A Ni_Pd center in Ag2PdY3 in P4/mmm, No. 123 (1 in 4) was studied in MACE-MPA-0 (machine-learned potential), where its energy of substitution equals 1.13 eV.

Within HSE06, a neutral S vacancy (site 1 of 2) in a sheet of ZrS2Br2 (30-atom cell) (remark: doubtful) is found to have an EA of 4.41 eV.

A neutral H_i center in Sc3Y3MgSe8 in R-3m, No. 166 (30-atom cell) was studied in HSE06, where its electronic DOS in a window of about ±0.4 eV centered on the Fermi energy equals 0.246 states/eV per atom.

The (0001) surface of Co3Ta in P63/mmc, No. 194 (10.3 Å film) was studied in PBEsol, where its mean NN distance equals 2.466 Å, its film thickness (nucleus to nucleus) equals 8.214 Å and its minimum nearest-neighbour distance equals 2.420 Å.

AgCuAl in I4mm was studied in MACE-MPA-0 (machine-learned potential), where its bulk modulus equals 98 GPa.

Within HSE06, the (010) surface of SnAg5Se6 in C2/m, No. 12 (11.6 Å film) is found to have an electronic DOS in a window of about ±0.2 eV centered on the Fermi energy of 0.409 states/eV per atom.

A neutral Vac_Ni center (next to 8 Al, 5 Ni and 1 Ru) in Al6Ni3Co2Ru in Pmm2, No. 25 (24-atom cell) was studied in r²SCAN, where its electronic DOS in a window of about ±0.4 eV centered on the Fermi energy equals 0.351 states/eV per atom and its spin polarization ratio near the Fermi energy equals 12.20 %.

A neutral La_i center in La2Te5 in Cmcm, No. 63 (28-atom cell) was studied in r²SCAN+D3(BJ), where its largest displacement of a host atom equals 1.208 Å.

ordered HfZr0.25Ti0.75O in Cm, No. 8 was studied in r²SCAN, where its mass density equals 9.863 g cm⁻³, its mean NN distance equals 2.219 Å, its unit-cell edge length a equals 10.10 Å, its lattice parameter b equals 6.256 Å, its lattice constant c equals 7.375 Å and its conventional-cell β equals 132.9 deg.

Within PET-OMat-S (machine-learned potential), a neutral C interstitial in CaY2Rh9 in C2/m (36-atom cell, from the pure elements) is found to have a defect formation energy of 1.33 eV.

TaTi4N4 in I4/m, No. 87 was studied in MS0, where its electronic DOS in a window of about ±0.4 eV centered on the Fermi energy equals 0.386 states/eV per atom.

A neutral Ca vacancy (site 2 of 2) in SrCa2YSe4 in P2/m (32-atom cell) was studied in MS0, where its electronic DOS in a window of about ±0.4 eV centered on the Fermi energy equals 0.204 states/eV per atom.

PtCo5Mn6 in Immm, No. 71 was studied in PBEsol, where its volume equals 11.7 Å^3/atom.

Within r²SCAN+D3(BJ), a neutral Va_O center (next to 1 Mo, 1 Nb and 1 V) in NbMo2VO8 in Cmmm, No. 65 (24-atom cell, from the pure elements) (remark: not the ground state; doubtful: it includes the strain energy of another functional's geometry) is found to have a defect formation energy of 5.73 eV.

Within PBEsol, a Bi_Nb center in Nb3Te4 in P63/m, No. 176 (1 in 12) is found to have an electronic DOS in a window of about ±0.4 eV centered on the Fermi energy of 0.476 states/eV per atom.

Within PBEsol, Sc6ZnBi2 in P-62m is found to have a bulk modulus of 72 GPa.

Within DD-RSH-CAM, a neutral Vac_S center (site 3 of 7) in ordered Hf0.75Zr0.25S1.75Se0.25 in P3m1, No. 156 (36-atom cell) is found to have a computed ε(lowest unoccupied) − ε(highest occupied) of 0.000 eV.

Within GAM, silicon disulfide (SiS2) in Pna21, No. 33 is found to have an E_form of -0.58 eV per atom. Experiment gives SiS2 (Ibam) a formation enthalpy of -0.8658 eV/atom (298 K).

Mg2PbGe3Sn2Se8 in C2/m, No. 12 was studied in r²SCAN (remark: doubtful: the cell and its end members may not have kept one structure), where its mixing enthalpy with respect to Cmmm MgPb2SnSe4 and Cmmm MgGe2SnSe4 equals 2.308 meV/atom.

Within HSE06+D3(BJ), a sheet of Hf2VS4Te2 in C2/m (1 layer) is found to have a net spin moment of 0.21 Bohr magnetons per atom.

The (110) surface of tin selenide (SnSe) in I4/mmm, No. 139 (6.0 Å film) was studied in r²SCAN, where its EA equals 3.89 eV. When SnSe (orthorhombic (GeS-type, Pnma)) is measured, the electron affinity is 4.03 eV ((100) face, photoemission plus optical absorption).

Hf6Ga2N in P4/mmm was studied in PET-OMAD-S (machine-learned potential), where its volume equals 17.8 Å^3/atom.

Si substituting for Ga in Ba2GaSn6 in Fm-3m (1 in 4) was studied in r²SCAN, where its unit-cell edge length a equals 10.37 Å.

Within r²SCAN, the (001) surface of HfVGe in P4/nmm (7.2 Å film) is found to have an E_vac − EF of 3.15 eV.